{"compound": "In3GaSe4", "space_group": "I-42m", "system": "+0.5% biaxial strain in the (001) plane", "method": "CHGNet 0.3.0 (machine-learned potential)", "remark": "without LO-TO splitting", "maximum zone-center phonon frequency (no LO-TO splitting) [1/cm]": 174}
{"compound": "MgZn₃O₄", "space_group": "Amm2, orthorhombic", "method": "GGA-PBEsol", "reciprocal of the direction-averaged inverse hole effective mass [m₀]": 0.609}
{"compound": "CuAu-ordered InGaP₂", "method": "GGA-PBEsol", "atomic volume [Å^3/atom]": 22.6}
{"compound": "HfZrN2", "space_group": "P-6m2", "method": "PET-OMAD-S (machine-learned potential)", "minimum optical phonon frequency ω_min at the Γ point (imaginary modes negative) [1/cm]": 151.4}
{"compound": "rhombohedral Bi", "space_group": "R-3m", "method": "revPBE", "atomic volume [Å^3/atom]": 38.2, "experimental value": "volume = 35.38 Å³/atom (diffraction)"}
{"compound": "Al₄P₂AsSb", "space_group": "Pmm2, orthorhombic", "system": "at a pressure of 3 GPa", "method": "PBE+D3", "reciprocal of the direction-averaged inverse hole effective mass [m₀]": 0.356}
{"compound": "AuCuO₄F₂", "system": "atomically thin sheet", "method": "GGA-PBE", "unit cell dimension a [Å]": 3.980, "b [Å]": 6.678, "average distance from each atom to its closest neighbor [Å]": 1.633, "height difference Δz between the highest and lowest atoms [Å]": 2.048}
{"compound": "AgIn", "space_group": "P3m1, trigonal", "method": "GGA-PBEsol", "unit cell dimension a [Å]": 3.118, "length of lattice vector c [Å]": 9.674, "ρ [g/cc]": 9.082, "average distance from each atom to its closest neighbor [Å]": 2.895}
{"compound": "Zr₃Mn₃Sn₂", "space_group": "P-6m2, hexagonal", "method": "AM05", "net magnetization [Bohr magnetons per atom]": 1.17}
{"compound": "In₃SbTe₆", "space_group": "R3m, rhombohedral", "method": "DFT-LDA", "ΔHf [eV per atom]": -0.24}
{"compound": "ScCrGa2", "space_group": "P4/mmm", "method": "MACE-MPA-0 (machine-learned potential)", "remark": "not the ground state; without LO-TO splitting", "maximum zone-center phonon frequency (no LO-TO splitting) [1/cm]": 197}
{"compound": "GaN₅O₁₄", "space_group": "I-4, tetragonal", "system": "at a pressure of 4.5 GPa", "method": "HSE06@PBE", "theoretical lowest direct band-gap energy E_dir [eV]": 4.211}